Calculated properties

[PET-OMat-S (machine-learned potential)] CoNiSi4 (space group R-3m), +1% biaxial strain in the (0001) plane: volume = 13 Å³/atom
[PBEsol] CuCo2CrO4 (space group C2/m), under biaxial strain of +0.5% in the (001) plane: net moment = 0.5 μB/atom
[PBE] CaCdF4 (space group R-3m), constrained to the PbCdF4 lattice: mean distance to the nearest neighbour = 2.458 Å, mean distance from the Ca site to its 8 nearest neighbours = 2.492 Å
[GFN1-xTB (tight binding)] GeSi2 (space group Imm2), at 1 gigapascals: theoretical band gap = 0.3 eV
[PET-OMat-S (machine-learned potential)] Ba2VRuO6 (space group P4/mmm): bulk modulus = 156 GPa
[WC] L10 NiZn, uniaxially strained by +0.5% along [110]: density of states within about 0.2 eV of the Fermi level = 0.298 states/eV per atom, energy relative to the unstrained cell = 0.114 meV/atom, uniaxial stress, positive in tension = 0.617 GPa
[PBE+D3(BJ)] AlB3As4 (space group P-6m2): volume = 20 Å³/atom
[PBEsol] GeSiC2 (space group P3m1), +2.4% biaxial strain in the (11-20) plane: volume = 12 Å³/atom
[revTPSS] TaWCo6 (space group Fm-3m): energy of formation = -0.1 eV/atom
[Stillinger-Weber (force field)] CdZn4S5 (space group R3m): volume = 21 Å³/atom
[PET-OMAD-S (machine-learned potential)] MgGa2P2 (space group P6_3/mmc): volume = 19 Å³/atom
[r2SCAN] SnGe4SeTe4 (space group Cm): theoretical smallest direct gap = 0.599 eV
[PET-OMat-S (machine-learned potential)] Ba2ZrTiS6 (space group P-3m1), -2.4% biaxial strain in the (11-20) plane: volume = 24 Å³/atom
[PBEsol] HfTiSi2 (space group P2_1/m): theoretical band gap = 0.0 eV
[PBEsol] Au3Ag2In2Bi3 (space group C2/m): shortest distance from Au to its first shell of neighbours = 2.745 Å, longest distance from Au to its first shell of neighbours = 3.200 Å
[PBE] InGaTiAs3 (space group P3m1): density of states within about 0.2 eV of the Fermi level = 0.506 states/eV per atom, spin polarisation near the Fermi level = 80.28 %, largest spin moment on one atom = 0.753 μB
[PBEsol] KScF4 (space group I-4m2): hole mass (harmonic mean over directions) = 3.762 m_e
[PBE+U] Cs2RbCo2F9 (space group P6_3/mmc): lattice constant a = 6.293 Å, lattice constant c = 15.10 Å
[PBEsol] Sr3CoFe2O6 (space group P4/mmm): net moment = 0.7 μB/atom
[r2SCAN] Ti4Al2CN (space group P-3m1): volume = 13 Å³/atom
[PBEsol] VWN2 (space group Imm2), [001] axis strained by +2.4%, remaining dimensions unchanged: theoretical band gap = 0.0 eV
[LDA] Fe5Co4Pd (space group P4/mmm): net moment = 2.0 μB/atom
[PBE+D3(BJ)] ZrSnSSe3 (space group P3m1), under biaxial strain of +2% in the (0001) plane: theoretical smallest direct gap = 1.004 eV
[HSE06@PBE] Ge6SSe2Te3 (space group C2), +1% biaxial strain in the (001) plane (remark: doubtful: the step to a band edge, which was taken from another method's bands, may not hold here): theoretical band gap = 0.6 eV
[PBE+D3] Sn (space group R-3m): volume = 30 Å³/atom; vs experiment: Sn (I41/amd): volume 27.06 Å³/atom (298 K, diffraction)
[PET-MAD-S 1.6 (machine-learned potential)] MoC2 (space group P6_222): energy of formation = 1.2 eV/atom
[r2SCAN] Cu2ZnSnS4 (space group I-4), +1% biaxial strain in the (001) plane: lattice constant a = 5.466 Å, lattice constant c = 10.69 Å, density = 4.569 g/cm³, mean distance to the nearest neighbour = 2.329 Å, shortest distance from Sn to its first shell of neighbours = 2.441 Å, longest distance from Sn to its first shell of neighbours = 2.441 Å; vs experiment: unstrained Cu2ZnSnS4 (I-4): a = 5.455, c = 10.85 Å; unstrained Cu2ZnSnS4 (tetragonal, I-4): density 4.6 g/cm³
[r2SCAN] Sr5Zn4Al (space group P4/mmm) (remark: doubtful: it includes the strain energy of another functional's geometry): energy of formation = -0.1 eV/atom
[PBE] Ag2S (space group Cmcm), -1.6% biaxial strain in the (001) plane: theoretical smallest direct gap = 1.132 eV; vs experiment: unstrained Ag2S (P21/c): band gap 1.1 eV (approximate)
[PBE] VMoC (space group P3m1): volume = 12 Å³/atom
[WC] W3TaGeSi7 (space group Cm): density of states within about 0.4 eV of the Fermi level = 0.216 states/eV per atom
[PBE] Cu2GaAlO4 (space group P-3m1), under biaxial strain of +3% in the (0001) plane (remark: without LO-TO splitting): top optical phonon = 732 cm-1